Computed values

Q: What does RPBE give for the (110) surface of FeCo2 (P4/mmm)?
A: The work function is 4.6 eV.

Q: What does r²SCAN give for ZrTaBe4 (F-43m)?
A: The formation energy is -0.1 eV per atom.

Task: estimate the the study of a defect (r²SCAN, against HSE06's band edges) result for the P(O) defect in WZn2O4 (C2/c).
Answer: defect's formation energy in mid-gap, under the growth that favours it 2.31 eV and defect's formation energy in mid-gap on its cheapest site, under the growth that favours it 2.31 eV

Q: What does r²SCAN give for the (001) surface of ThHf4N6 (Cmcm)?
A: The work function is 3.0 eV.

Task: estimate the r²SCAN+U+rVV10 result for jacobsite (Fe2MnO4).
Answer: shear modulus 64 GPa and Young's modulus 171 GPa

Q: What does r²SCAN give for CoV (Pm-3m)?
A: The calculated band gap is 0.0 eV.

Task: estimate the HSE06 result for Zr8Ge7MoO32 (I-4).
Answer: calculated band gap 2.9 eV

Q: What does r²SCAN give for the (101) surface of LiFe6Ga6 (Immm)?
A: The surface energy is 1.6 J/m².

Q: What does r²SCAN+rVV10 give for Ga2TeSe (R3m)?
A: The calculated band gap is 0.8 eV.
Experimentally, GaTe0.5Se0.5 (alloy, monoclinic, C2/m) has a band gap of 1.8 eV (nanostructure, photoluminescence).

Task: estimate the TDDFT on the F centre (PBE0, in an embedded cluster) result for Mg3BaO4 (Pm-3m).
Answer: mean energy of the F centre's absorption band by TDDFT 2.37 eV, photon energy of the lowest part of the F centre's band by TDDFT 2.37 eV and splitting of the F centre's band by TDDFT 0.00 eV

Q: What does r²SCAN give for quartz (SiO2) (P3_221) (remark: with most of the surface rearranged)?
A: The elongation of the equilibrium shape is 1, the flatness of the equilibrium shape is 1.113, the share of the equilibrium shape on its main form of face is 100 %, the mean surface energy of the equilibrium shape is 1.26 J/m², the formation energy of a 5 nm particle is -2.873 eV per atom and the sphericity of the equilibrium shape is 0.81.
In the lab, it shows a mean surface energy of 0.78 J/m² (quartz, powder).

Task: estimate the band alignment in G0W0 (on r²SCAN's bands) result for an AlNaSe2(110) slab (I4/mcm) (remark: about 2.1 eV more on a face of like energy).
Answer: ionisation energy by G0W0 5.39 eV and electron affinity by G0W0 at the most stable face 1.32 eV

Task: estimate the r²SCAN+rVV10 result for ZnAg2Li2 (R-3m).
Answer: density 6.47 g/cm³, energy above competing phases 1 meV/atom, cohesive energy 2.40 eV/atom and states at Fermi level 0.28 per eV per atom

Task: estimate the r²SCAN result for ZrTaC2 (R-3m).
Answer: formation energy -0.9 eV per atom

Q: What does r²SCAN+rVV10 give for PrCsSe2 (R-3m)?
A: The shear modulus is 22 GPa and the Young's modulus is 54 GPa.

Task: estimate the r²SCAN result for AlAgGeSe4 (I-4).
Answer: calculated least direct gap 1.93 eV

Q: What does r²SCAN give for the F(i) defect in Zr3GeN2 (P6_3/mmc)?
A: The binding energy of one added F atom is 2.65 eV, the volume that one added F atom takes up is 8.9 Å³ and the change of the cell's net moment with one F atom added is 0.00 μB.

Q: What does r²SCAN give for PbTh (I4_1/amd)?
A: The calculated band gap is 0.0 eV.

Task: estimate the r²SCAN result for In5Au3La2 (Cmc2_1).
Answer: volume 24 Å³ per atom

Task: estimate the r²SCAN result for a Zr5SrO11(10-2) slab (P2_1/c).
Answer: surface energy 0.9 J/m²

Q: What does the tool for HSE06 with many-body dispersion give for ZrMo2O8 (P-3m1) (scheme: MBD-FI, parts: layers)?
A: The exfoliation energy in HSE06 without a dispersion term is 3.9 meV/Å².

Task: estimate the HSE06 result for LuNaTe2 (R-3m).
Answer: calculated least direct gap 3.22 eV

Q: What does r²SCAN give for an orthorhombic SnAg3(001) slab?
A: The adsorption energy of H2O by r2SCAN is -0.29 eV, the adsorption energy of NH3 by r2SCAN is -0.45 eV and the adsorption energy of H2O less that of NH3 by r2SCAN is 0.159 eV.

Q: What does r²SCAN+rVV10 give for AgOsPr4 (F-43m)?
A: The bulk modulus is 59 GPa.

Task: estimate the r²SCAN0 result for SnHf16Ba15O48 (I4mm).
Answer: volume 14 Å³ per atom

Q: What does r²SCAN give for PdMgGd (P-62m) (remark: the magnetic order is undecided)?
A: The largest atomic moment is 7.19 μB, the magnetisation is 1.34 T, the size of the spin polarisation at Fermi level is 19 % and the lead of parallel spins over the best other order is 3 meV per magnetic atom.

Q: What does r²SCAN give for Sc5AsSe4 (Immm)?
A: The calculated band gap is 0.0 eV.

Q: What does r²SCAN give for Ti3LiO6 (Cm) (remark: the magnetic order is undecided)?
A: The net magnetic moment is 0.1 μB per atom.

Q: What does r²SCAN give for the (311) surface of Sr6HfO8 (Fm-3m)?
A: The surface energy is 1.2 J/m².

Q: What does r²SCAN give for an orthorhombic perovskite ScYO3(112) slab?
A: The ionization potential is 6.4 eV.

Task: estimate the the study of a defect (r²SCAN+rVV10, against HSE06's band edges) result for the N(Se) defect in MoW3Se8 (P-6m2).
Answer: defect's formation energy in mid-gap, under the growth that favours it 1.42 eV

Q: What does HSE06 give for LaZnPO (P4/nmm)?
A: The volume is 18 Å³ per atom.